{"formula": "HfN2W", "sg": "P-6", "xc": "PET-MAD-S 1.6 (machine-learned potential)", "lowest Γ-point phonon frequency excluding acoustic modes (imaginary reported as negative) [cm⁻¹]": 143.3}
{"formula": "AlC2CuO6", "sg": "R-3", "case": "+1.5% biaxial strain in the (0001) plane, other dimensions held", "xc": "DFT-r2SCAN", "strain energy [meV atom⁻¹]": 4.416, "mean biaxial stress (tension positive) [GPa]": 5.009}
{"formula": "Bi2Ni3O8Pt", "sg": "P-1", "xc": "PBE+U", "a [Å]": 5.860, "b-axis lattice constant [Å]": 6.170, "c lattice constant [Å]": 6.266}
{"formula": "InN2Y", "sg": "P4/mmm", "xc": "DFT (LDA)", "lowest Γ-point phonon frequency excluding acoustic modes (imaginary reported as negative) [cm⁻¹]": 116.9}
{"formula": "Bi4S3Te3", "sg": "R3m", "xc": "revPBE+D3(BJ)", "remark": "doubtful: it includes the strain energy of another functional's geometry", "formation energy per atom [eV/atom]": -0.4}
{"formula": "GeHfP4Sn2", "sg": "Cm", "xc": "DFT-r2SCAN", "formation energy per atom [eV/atom]": -0.1}
{"formula": "CdGeSe2", "sg": "P-6m2", "xc": "MACE-MPA-0 (machine-learned potential)", "remark": "doubtful: it includes the strain energy of another functional's geometry", "formation energy per atom [eV/atom]": -0.2}
{"formula": "molybdenum diselenide", "case": "isolated sheet, +1% biaxial strain in its plane", "xc": "PW91", "calculated minimum direct band gap [eV]": 1.479}
{"formula": "GeIn2O7Si", "sg": "Cm", "case": "+0.8% biaxial strain in the (001) plane", "xc": "DFT-PBEsol", "calculated minimum direct band gap [eV]": 2.385}
{"formula": "Hg2BrI", "sg": "I4mm", "case": "+2% biaxial strain in the (110) plane", "xc": "DFT (LDA)", "m_e* [m₀]": 0.25}
{"formula": "AlN4P3", "sg": "Pmm2", "xc": "PBE+D3(BJ)", "mass density [g/cm³]": 3.221, "mean NN distance [Å]": 1.727, "a [Å]": 3.471, "b-axis lattice constant [Å]": 5.702, "c lattice constant [Å]": 4.583, "mean P-site bond distance (CN = 3) [Å]": 1.776}
{"formula": "FeHO2", "sg": "C2/c", "xc": "DFT (LDA)", "maximum spin magnetic moment on a single atom [μ_B]": 3.817, "expt.": "FeHO2 (Pnma): ordered moment 3.64 μB (for Fe, 64.8 K, neutron powder diffraction)"}
{"formula": "Sb6C5Se5", "sg": "Cm", "xc": "DFT-PBEsol", "average distance from the Se site to the atoms in its nearest-neighbour shell [Å]": 2.719}
{"formula": "SnCdSe2", "sg": "P4/mmm", "xc": "DFT-PBE", "atomic volume [Å^3/atom]": 26}
{"formula": "NbO4Ru", "sg": "Cmmm", "case": "+2.4% biaxial strain in the (100) plane", "xc": "DFT-PBEsol", "a [Å]": 6.405, "b-axis lattice constant [Å]": 6.748, "c lattice constant [Å]": 3.157, "mass density [g/cm³]": 6.279, "mean NN distance [Å]": 2.006, "minimum first-shell coordination distance d_min of Ru [Å]": 1.994}
{"formula": "Co4NiRu5", "sg": "P4/mmm", "xc": "DFT-PBE", "net spin moment [μB per atom]": 0.7}
{"formula": "sodium carbonate", "sg": "C2/m", "case": "-1.5% biaxial strain in the (001) plane", "xc": "DFT-PBEsol", "strain energy [meV atom⁻¹]": 1.933, "mean biaxial stress (tension positive) [GPa]": -1.808}
{"formula": "Ni4Si10V", "sg": "R-3m", "xc": "DFT-PBEsol", "density of states within about 0.4 eV of the Fermi energy [states/eV per atom]": 0.304}
{"formula": "GePt4Si3", "sg": "Cmc21", "xc": "DFT-r2SCAN", "d_max from Pt to its first coordination shell [Å]": 3.032}
{"formula": "clinoenstatite (magnesium metasilicate)", "case": "+0.8% biaxial strain in the (010) plane", "xc": "DFT-PBEsol", "atomic volume [Å^3/atom]": 11, "expt.": "unstrained MgSiO3 (P21/c): volume 10.61 Å³/atom (diffraction)"}
{"formula": "α-sodium disulfide", "case": "+1% uniaxial strain along [11-20]", "xc": "DFT-PBEsol", "a [Å]": 7.587, "c lattice constant [Å]": 5.262, "mass density [g/cm³]": 2.077, "mean NN distance [Å]": 2.503, "minimum first-shell coordination distance d_min of Na [Å]": 2.830, "d_max from Na to its first coordination shell [Å]": 2.921, "expt.": "unstrained NaS (α, Na2O2 type, P-62m): density 2.01 g/cm³; unstrained NaS (P-62m): a = 7.629, c = 5.394 Å (X-ray rotation and powder photographs)"}
{"formula": "O4SnTi", "sg": "Pnc2", "case": "-2.4% uniaxial strain along [010], other dimensions held", "xc": "DFT-PBE", "calculated energy band gap [eV]": 2.9}
{"formula": "Fe3NiP", "sg": "Pm-3m", "xc": "DFT (LDA)", "remark": "doubtful", "formation energy per atom [eV/atom]": 0.5}
{"formula": "zinc-blende cadmium sulphide", "sg": "F-43m", "xc": "DFT-r2SCAN", "remark": "doubtful: it includes the strain energy of another functional's geometry", "energy relative to the R3m (form 1) phase [meV atom⁻¹]": 1.39}